Compound; Space group; System; expt.; Functional; Result
orthorhombic Sr2Cu; Pnma, no. 62; -; -; DFT (r2SCAN); energy of formation -0.04 eV/atom
WC-type NbN; P-6m2, no. 187; Ag-on-Nb substitution (AgNb), 1 in 27; -; DFT (r2SCAN); "lattice constant a 2.961 Å; lattice constant c 2.870 Å; mean distance from the doped site to its 6 nearest neighbours 2.392 Å; change in volume per atom 0.371 %"
monoclinic Ba2SnTe3 (001) surface; C2/c, no. 15; 18.1 Å film; -; DFT (r2SCAN); electron affinity 2.17 eV
tetragonal La2NbO5; I4/m, no. 87; Ta-on-Nb substitution (TaNb), 1 in 4; -; hybrid DFT (HSE06); "lattice constant a 8.968 Å; lattice constant c 6.179 Å; mean distance from the doped site to its 4 nearest neighbours 1.924 Å; change in volume per atom 0.105 %"
tetragonal Pd5HgP; P4/mmm, no. 123; -; -; r2SCAN+SOC; density of states within about 0.4 eV of the Fermi level 0.385 states/eV per atom
Mn2AlO6; -; (10-10)-cut slab, about 8 Å thick (on the ordered crystal's own axes); -; DFT-PBEsol; work function 6.00 eV
tetragonal Ag2CuVTe4; P-42m, no. 111; Cd-on-Cu substitution (Cd_Cu), 1 in 4; -; DFT-PBEsol; substitution energy 0.42 eV
RuSb; Pnma; (010) surface, 3.8 Å film; -; DFT (r2SCAN); work function 4.82 eV
orthorhombic Ni5In3Sn2 (110) surface; Cmcm, no. 63; 7.9 Å film; -; hybrid DFT (HSE06); calculated band gap 0.00 eV
CsBrF2; P63/mmc; -; -; HSE06+BSE; binding energy of the lowest direct exciton 3.826 eV
tetragonal Pt3In; I4/mmm, no. 139; -; Pt3In (Pm-3m): volume = 15.86 Å³/atom (diffraction); DFT-PBEsol; volume 16.0 Å³/atom
Ir2AgZn9; P4/mmm; Al substituting for Zn (site 1 of 4), 1 in 36; -; DFT-PBEsol; density of states within about 0.4 eV of the Fermi level 0.301 states/eV per atom